Simulation summary

With r2SCAN+D3(BJ), we obtain for OsHBr6 in C2/m an enthalpy of formation of -0.41 eV atom⁻¹. With PBEsol, we obtain for a (101)-oriented surface of Ta4VMn5 in P4/mmm (5.9 Å thick layer) a density of states N(E) averaged over approximately E_F ± 0.2 eV of 0.988 states/eV per atom. Calculations on BaMgGaSn2 in I-4m2 with PET-OMAD-S (machine-learned potential) yield a minimum optical phonon frequency ω_min at the Γ point (imaginary modes negative) of 28.87 cm⁻¹. With PBEsol, we obtain for MnAgAl2 in P4/mmm an atomic volume of 14.3 A^3/atom. With HSEsol, we obtain for CoPdNi4 in P3m1 a density of states N(E) averaged over approximately E_F ± 0.2 eV of 0.421 states/eV per atom, a spin polarization near E_F of -45.12 % and a maximum atom-resolved spin moment of 1.966 Bohr magnetons. Calculations on a V_Br^0 center (next to 1 Ca and 2 Pb) in a sheet of CaPb2Br6 (supercell size: 27 atoms) with HISS (remark: doubtful) yield an ionization potential (IP) of 5.41 eV. Calculations on a (10-10)-oriented surface of Ti6ZnAs2 in P-62m (11.9 Å thick layer) with HSE06 yield a calculated E_g of 0.00 eV. Calculations on an atomically thin sheet of 1T-palladium diselenide (4-layer slab) with r2SCAN+D3(BJ) yield a WF of 5.31 eV. In experiments on PdSe2 (puckered pentagonal layered, Pbca), the work function is 4.88 eV (film, 20 layers, Kelvin probe force microscopy). With LDA, we obtain for a (11-20)-oriented surface of CaIr2O6 in P-31m (10.5 Å thick layer) (remark: doubtful) a WF of 6.01 eV. With r2SCAN, we obtain for a Ge_Sn center in L12 Pt3Sn (sublattice concentration 1/8) a ΔE_sub of 0.83 eV. With PBEsol, we obtain for SrMgRh4 in F-43m a density of states N(E) averaged over approximately E_F ± 0.4 eV of 1.131 states/eV per atom. With PBEsol, we obtain for a V_Sb^0 center (next to 2 Pd) in Ca2Pd3Sb4 in I4/mmm (36-atom supercell, referenced to the pure elements) a formation enthalpy of 1.21 eV.